Computed values

| Formula | Symmetry | System | Method | Volume [Å^3/atom] | measured |
|---|---|---|---|---|---|
| HfZrS4 | Cmmm | at 4 GPa | PET-MAD-S 1.6 (machine-learned potential) | 22.0 | - |
| PtPdGeSi | Pm | - | GGA-PBE | 16.1 | - |
| IrNiRu2 | P2/m | under 10 GPa pressure | PET-OMat-S (machine-learned potential) | 12.9 | - |
| Pb2NbSnO6 | P4/mmm | - | MACE-MPA-0 (machine-learned potential) | 14.0 | - |
| t-tellurium | - | - | PBE+D3(BJ) | 31.8 | volume 33.77 Å³/atom (diffraction) |
| CoGe2Ni2PtSi2 | Pm | -0.5% (010) biaxial strain | GGA-PBE | 13.6 | - |
| Al2AsSb | P-4m2 | +2% (001) biaxial strain | GGA-PBEsol | 26.4 | - |
| LuO8ScTa2 | P2 | -1.5% (001) biaxial strain | GGA-PBEsol | 11.7 | - |
| HfO2 | P42/nmc | +1.6% uniaxial strain along [100] | MACE-MPA-0 (machine-learned potential) | 11.3 | unstrained HfO2 (P21/c): volume 11.53 Å³/atom (diffraction) |
| MgSiO3 | Ibam | - | PBE+D3(BJ) | 14.1 | MgSiO3 (Pbca): volume 10.41 Å³/atom (diffraction) |
| Sr3V2O8 | R-3m | - | PBE+U | 14.7 | volume 14.10 Å³/atom (diffraction) |
| SeSr4Te3 | Pm-3m | - | MACE-MPA-0 (machine-learned potential) | 36.4 | - |
| AuInO | Cmme | -2.25% (001) biaxial strain | MACE-MPA-0 (machine-learned potential) | 21.5 | - |
| KSe2Ti | R3m | - | GGA-PBE | 24.9 | - |
| Co3IrSi4 | R3 | -1% strain applied along the [0001] axis | r²SCAN | 11.3 | - |
| Cu3Mn2Ni3 | P-4m2 | - | DFT-LDA | 10.8 | - |
| ZrSi4C5 | R3m | - | GGA-PBEsol | 11.4 | - |
| As2CaCd2 | P-3m1 | -1% (0001) biaxial strain | SevenNet-0 (machine-learned potential) | 24.8 | unstrained As2CaCd2 (P-3m1): volume 23.99 Å³/atom (diffraction) |
| rhombohedral BTO | - | +2.4% (0001) biaxial strain | vdW-DF-cx | 13.4 | unstrained BaTiO3 (R3m): volume 12.84 Å³/atom (diffraction) |
| vaterite calcium carbonate (Ama2 model) | - | +1% (001) biaxial strain | GGA-PBE | 13.0 | unstrained CaCO3 (Ama2): volume 12.51 Å³/atom (293 K, diffraction) |
| ScAlO3 (scandium aluminate) | C2/m | - | MACE-MPA-0 (machine-learned potential) | 11.6 | ScAlO3 (Pnma): volume 9.30 Å³/atom (diffraction) |
| HfN4Ti2Zr | Pmmm | -1.2% (100) biaxial strain | SevenNet-l3i5 (machine-learned potential) | 10.8 | - |
| β-tridymite silica | P6_3/mmc | - | Vashishta (force field) | 17.1 | volume 15.23 Å³/atom (diffraction) |
| Co6NiPt | P4/mmm | - | PBE+rVV10L | 11.4 | - |